Simulation summary

orthorhombic AlCo3Mn4 [Amm2] by DFT-r2SCAN → total magnetic moment per atom 1.25 Bohr magnetons per atom
ZnSnSb2 [I-42d] by DFT-r2SCAN → D_calc 5.63 g cm⁻³, energy relative to competing phases -38 meV per atom, cohesive energy per atom 2.57 eV/atom; vs expt.: density = 5.752 g/cm³ (chalcopyrite, X-ray)
tetragonal CaHO2V [I4/mcm] by r2SCAN linear response, mean field → mean-field Néel temperature T_N from linear-response theory 723 K
orthorhombic KPdSbSr [Ama2] by DFT-r2SCAN → atomic volume 30.0 Å^3/atom
monoclinic As2CrO7 [C2] by DFT-r2SCAN → calculated direct gap Eg^dir 0.27 eV
orthorhombic FGdO [Cmcm] by DFT-r2SCAN → total magnetic moment per atom 0.00 Bohr magnetons per atom
triclinic NiO6Rb3 [P-1] by r2SCAN+U → total magnetic moment per atom 0.00 Bohr magnetons per atom
2H-Te2W by DFT-HSE06 → calculated VBM–CBM gap 1.43 eV; vs expt.: Te2W (Pmn21): band gap = 0.07 eV (nanostructure, 1 layer, micro-focus laser ARPES at 30-40 K)
rhombohedral Ba2ClN [R-3m] by DFT-PBE → atomic volume 28.2 Å^3/atom
Cu2TiBr6 [C2/m] by r2SCAN+rVV10 → E_f -0.88 eV/atom
hexagonal BeGaGd [P-6m2] by DFT-r2SCAN → total magnetic moment per atom 2.60 Bohr magnetons per atom
Te [I4/mmm] by DFT-PBE → D_calc 6.58 g cm⁻³, energy relative to competing phases 128 meV per atom, cohesive energy per atom 2.29 eV/atom, DOS(EF) 0.73 per eV per atom; vs expt.: Te (A8, P3121): density = 6.2 g/cm³ (293 K); Te (P3121): cohesive energy = 46 kcal/mol (heat of sublimation)
monoclinic B2Li5N4Na [P2/m] by DFT-r2SCAN → calculated VBM–CBM gap 3.23 eV
orthorhombic As2F7La3Mn2 [Imm2], transition: Néel by r2SCAN linear response → Weiss temperature from linear-response exchange parameters -1937 K, magnon bandwidth from linear-response theory 106 meV
tetragonal H4PdRb2 [P4_2/mnm] by DFT-r2SCAN → D_calc 3.17 g cm⁻³, energy relative to competing phases -43 meV per atom, cohesive energy per atom 2.48 eV/atom
AgCuCl2 [I-42d] by DFT-PBE → calculated VBM–CBM gap 0.31 eV